Computed values

Task: estimate the r2SCAN+rVV10 result for NaAlS2 in I-42d, #122.
Answer: cell volume per atom 22.0 Å³/atom

Q: What does r²SCAN give for Li6NI2Br in I4/m?
A: The cell volume per atom is 19.8 Å³/atom.

Task: estimate the r2SCAN+U result for Cr3WO8 in P2, #3.
Answer: energy above the lowest-energy combination of other phases 16 meV per atom

Q: What does r²SCAN give for CaMnN2 in Fdd2, #43?
A: The cell volume per atom is 12.5 Å³/atom.

Q: What does r²SCAN give for Rb2W3Mo3Te6 in P-6, #174?
A: The crystal density is 7.32 g/cm^3, the energy above the lowest-energy combination of other phases is -2 meV per atom and the cohesion energy is 4.50 eV/atom.

Q: What does HSE06 give for TlLaSe2 in P-3m1?
A: The cell volume per atom is 32.9 Å³/atom.

Q: What does HSE06 give for La2CoMnO6 in P21/c, #14?
A: The maximum local magnetic moment is 2.70 Bohr magnetons and the saturation magnetisation μ_0M_s is 0.60 T.
Measurements on it find a saturation moment per atom of 0.568 μB (powder, 5 K, vibrating-sample magnetometry at 5 T).

Task: estimate the r²SCAN result for CaAuP in P63/mmc.
Answer: enthalpy of formation -1.01 eV/atom

Task: estimate the r2SCAN+U result for K2FeF5 in C2/m, #12.
Answer: maximum local magnetic moment 4.03 Bohr magnetons, saturation magnetisation μ_0M_s 0.00 T and energy change from FM to the most stable non-FM ordering -39 meV per magnetic atom
Experimentally, K2FeF5 (Pna21) has an ordered moment of 3 μB (for Fe, extrapolated to 0 K).

Task: estimate the HSE06 result for LiNbO3 in C2/m, #12.
Answer: theoretical minimum vertical gap between the valence and conduction bands 4.54 eV
Measurements on LiNbO3 (R3c) find a smallest direct gap of 4.3 eV (single crystal, 298 K, direct transition).

Task: estimate the HSEsol result for LiMg2AlTe4 in Pmn21, #31.
Answer: cell volume per atom 31.3 Å³/atom

Q: What does HSE06 give for Li2WO4-IV in C2/c, #15?
A: The theoretical energy band gap is 5.30 eV.
Experiment gives Li2WO4 (R-3) an optical gap of 3.5 eV (indirect allowed Tauc fit, UV-Vis Kubelka-Munk Tauc plot).

Q: What does r²SCAN give for chalcopyrite AgAlTe2?
A: The crystal density is 5.27 g/cm^3, the energy above the lowest-energy combination of other phases is -49 meV per atom and the cohesion energy is 3.19 eV/atom.

Task: estimate the PBEsol+U+V result for KNaIrO4 in C2/c, #15 (element: Ir).
Answer: mean Hubbard parameter U from linear-response calculations 4.54 eV, mean extended Hubbard parameter V for metal–ligand pairs (linear response) 1.05 eV and d-projected weight at the valence-band maximum (VBM) within PBEsol+U+V 22 %

Q: What does r²SCAN give for VMnSb in P4/nmm, #129 (remark: the magnetic order is undecided)?
A: The maximum local magnetic moment is 3.56 Bohr magnetons, the saturation magnetisation μ_0M_s is 0.21 T and the magnitude of the spin polarization at the Fermi level is 81 %.

Q: What does r2SCAN+rVV10 give for KZn4P3 in R-3m, #166?
A: The shear modulus is 37 GPa and the E is 92 GPa.